SrMg4O5 (Cmc21) by r2SCAN → volume 11.5 Å³ per atom
Na8MgIn6TiS16 (P2/m) by HSE06 → volume 20.6 Å³ per atom
Sc2ZrRu (Fm-3m) by r2SCAN → volume 19.4 Å³ per atom
NaLi2MnAl3O7 (R3m) by r²SCAN+U → volume 9.0 Å³ per atom
Mn2SiO6 (Pnnm) by r²SCAN+U → volume 8.8 Å³ per atom
Ta3W (P4/mmm) by r2SCAN → volume 17.4 Å³ per atom
ScWP2 (P1), no spin by r²SCAN+rVV10 → volume 16.7 Å³ per atom
Y2Zn2O5 (P-3m1) by r2SCAN → volume 12.7 Å³ per atom
Co3TiS5 (C2/m) by r²SCAN+rVV10 → volume 14.8 Å³ per atom
Zn3O2(TeO3) (P21), no spin by r²SCAN+rVV10 → volume 14.1 Å³ per atom
CuAl2PN4 (I-42m) by r2SCAN → volume 10.0 Å³ per atom
Sr3ZnCoO6 (R-3c) by r²SCAN+U → volume 12.9 Å³ per atom; vs measured: volume = 13.04 Å³/atom (295 K, diffraction)
MgPdInSb3 (P3m1) by r²SCAN+rVV10 → volume 26.8 Å³ per atom
GaMoSbSe5 (P21/c) by r²SCAN+rVV10 → volume 25.1 Å³ per atom
Mn3InAl5 (P4/nmm) by r2SCAN → volume 15.3 Å³ per atom
TaSiO4 (C2/m) by r2SCAN → volume 14.3 Å³ per atom
MgSiO2(CO3) (Pc) by r²SCAN+rVV10 → volume 10.2 Å³ per atom
AuScO (P-1) by r2SCAN → volume 14.9 Å³ per atom
Ba2HfNb4O9 (P4/mmm) by r2SCAN → volume 13.6 Å³ per atom
Hf2GeO6 (P21/c), no spin by r2SCAN → volume 10.8 Å³ per atom
MgZnBeO3 (Cmc21) by r2SCAN → volume 8.7 Å³ per atom
Ag2ZnSb (I4/mmm) by r²SCAN+rVV10 → volume 18.7 Å³ per atom
BaGe2Te3 (R-3c) by r²SCAN+rVV10 → volume 34.5 Å³ per atom
KNiO2 (C2/m) by r²SCANh → volume 17.1 Å³ per atom